DFT results

Calculations on Ca3AsClBr2 (space group P4/mmm) with DSH yield a calculated minimum direct band gap of 3.413 eV. Calculations on zincblende cadmium sulfide (space group F-43m, no. 216) with SOGGA11-X yield a calculated minimum direct band gap of 3.879 eV. As measured, it has a band gap of 2.4 eV (sphalerite). With WC, we obtain for wurtzite beryllium telluride a calculated minimum direct band gap of 2.771 eV. In the lab, BeTe (F-43m) shows a smallest direct gap of 4.1 eV (298 K). Calculations on SrCu2O2 (space group I4_1/amd, no. 141) (under uniaxial strain of -2% in the [001] direction) with DFT-HSE06 yield a calculated minimum direct band gap of 3.214 eV. In the lab, SrCu2O2 (I41/amd) shows a band gap of 3.2 eV (p-type). Calculations on magnesium sesquicarbide (Mg2C3) (space group C2/m, no. 12) (+3% (100) biaxial strain) with HISS yield a calculated minimum direct band gap of 2.979 eV, an E_strained − E_unstrained of 7.926 meV/atom and a direction-averaged in-plane stress σip (positive for tension) of 3.703 GPa. With B3PW91, we obtain for GaBNAs (space group P-6m2, no. 187) a calculated minimum direct band gap of 1.069 eV. Calculations on CdPb3Se3Te (space group R3m, no. 160) with DFT-HSE06 yield a calculated minimum direct band gap of 1.973 eV. With evGW0@r2SCAN, we obtain for SrPbSb2O4Cl2 (space group Amm2) a calculated minimum direct band gap of 4.260 eV. With PBE0, we obtain for lanthanum copper oxysulfide (LaCuOS) (space group Cmme, no. 67) a calculated minimum direct band gap of 3.172 eV. Experimentally, LaCuOS (tetragonal layered LaCuOS-type, P4/nmm) has a band gap of 3.14 eV (powder, optical absorption edge). With DFT-HSE06, we obtain for CsGaCdBr6 (space group P312, no. 149) (in the CsScCdBr6 lattice) a calculated minimum direct band gap of 3.648 eV. With TPSSh, we obtain for Al2AsBi (space group C222) (on the lattice of Al2AsSb) a calculated minimum direct band gap of 1.283 eV. With mTASK, we obtain for LaPbSbO6 (space group P312, no. 149) a calculated minimum direct band gap of 3.594 eV.